DFT results

compound; space group; system; functional; remark; result; experiment
titanium tungsten aluminum carbide (TiWAlC); P-3m1; -; LDA; -; atomic volume 13.0 Å3/atom; -
intermetallic Mg2AuIn; Pmm2; -2% (010) biaxial strain; PBE; -; "lattice parameter a 3.392 Å; lattice parameter b 4.581 Å; c-axis lattice parameter 5.304 Å; theoretical density 7.262 g/cc; mean nearest-neighbor separation 2.926 Å; minimum first-shell coordination distance d_min of In 2.982 Å"; -
MgEu; Pm-3m; -3% uniaxial strain along [001]; LDA; doubtful; "density of states N(E) averaged over approximately EF ± 0.2 eV 0.802 states/eV per atom; spin polarization near EF 7.26 %"; -
MgZn3S3Se; R3m; +1% uniaxial strain along [1-100]; PBE+D3(BJ); -; hole effective mass mh* harmonically averaged over directions 0.396 m0; -
SiO2; Pna21; +1.5% biaxial strain in the (001) plane; vdW-DF2; -; calculated direct band gap 5.587 eV; unstrained SiO2 (P42/mnm): optical gap 8.75 eV (single crystal, 290 K, optical absorption threshold)
yttrium thallium zinc phosphide (Y3TlZnP4); P-43m; ε_[111] = +0.8%, uniaxial; SevenNet-0 (machine-learned potential); -; atomic volume 30.2 Å3/atom; -
molybdenum rhenium sulfide (MoReS4); P-6m2; pressurized to 2 GPa; PBE+D3(BJ); -; "lattice parameter a 3.114 Å; c-axis lattice parameter 11.72 Å; theoretical density 6.926 g/cc; mean nearest-neighbor separation 2.392 Å; minimum first-shell coordination distance d_min of Re 2.393 Å; maximum distance from Re to its first-shell neighbors 2.393 Å"; -
niobium manganese silicide (NbMnSi); P-62m; -; MACE-MPA-0 (machine-learned potential); -; atomic volume 14.1 Å3/atom; volume 14.07 Å³/atom (diffraction)
indium yttrium aluminum nitride (InYAl4N6); Cm; -; MACE-MPA-0 (machine-learned potential); -; atomic volume 12.6 Å3/atom; -
Cs2Mn3TiF12; R-3m; -; r²SCAN; -; largest atomic spin magnetic moment 4.600 μB; -
intermetallic Pd4Au3Ag2Sn3; P-3m1; +2.4% (11-20) biaxial strain; r²SCAN; -; strain component in the direction normal to (11-20) -2.857 %; -
cubic diamond (carbon); -; -0.75% (111) biaxial strain; PBE; -; atomic volume 5.6 Å3/atom; unstrained C (Fd-3m): volume 5.67 Å³/atom (303 K, diffraction)
Mg7SeTe6; R-3m; -; PET-OMat-S+D3(BJ) (machine-learned potential); -; atomic volume 24.6 Å3/atom; -
Ta3AlC2 MAX phase; -; ε_[0001] = -0.75%, uniaxial; r²SCAN; -; "lattice parameter a 3.095 Å; c-axis lattice parameter 19.06 Å; theoretical density 12.47 g/cc; mean nearest-neighbor separation 2.299 Å; minimum first-shell coordination distance d_min of Al 2.834 Å; maximum distance from Al to its first-shell neighbors 3.095 Å"; unstrained Ta3AlC2 (P63/mmc): a = 3.09, c = 19.135 Å (293 K, diffraction), density 12.2 g/cm³ (theoretical density from lattice parameters)
blue gold (AuIn2); -; -; MACE-MPA-0 (machine-learned potential); -; atomic volume 25.0 Å3/atom; volume 22.91 Å³/atom (diffraction)
intermetallic Fe2PtNi; P4mm; ε_[001] = +2%, uniaxial; PBEsol; -; "lattice parameter a 2.593 Å; c-axis lattice parameter 21.88 Å; theoretical density 12.37 g/cc; mean nearest-neighbor separation 2.533 Å; minimum first-shell coordination distance d_min of Fe 2.500 Å; maximum distance from Fe to its first-shell neighbors 2.673 Å"; -
ordered Sc0.8In0.2N; C2/m; -; PBE; -; "lattice parameter a 10.65 Å; lattice parameter b 3.226 Å; c-axis lattice parameter 7.874 Å; theoretical density 5.135 g/cc; mean nearest-neighbor separation 2.229 Å; conventional unit-cell parameter β 119.3 °"; -
lithium tetrafluoroaluminate; Cmmm; -; PBEsol; -; atomic volume 9.9 Å3/atom; -
mercury zinc sulfide (HgZn5S6); P3m1; -; PBE0; -; calculated energy gap 2.60 eV; -
ordered Cd0.5Zn0.5Te; P-4m2; ε_[100] = -0.5%, uniaxial; MACE-MPA-0 (machine-learned potential); -; atomic volume 33.1 Å3/atom; -
zirconium titanium molybdenum nitride (ZrTi2MoN4); R3m; -; revPBE; -; density of states N(E) averaged over approximately EF ± 0.2 eV 0.466 states/eV per atom; -
CsRbPtI6; F-43m; -; PBE; -; electron effective mass m* 0.42 m0; -
titanium tin sulfide (TiSnS4); Imma; -; PBE+rVV10L; -; formation energy -0.85 eV atom⁻¹; -
CdGeS3; R3m; -; PBE+D3(BJ); -; atomic volume 19.8 Å3/atom; -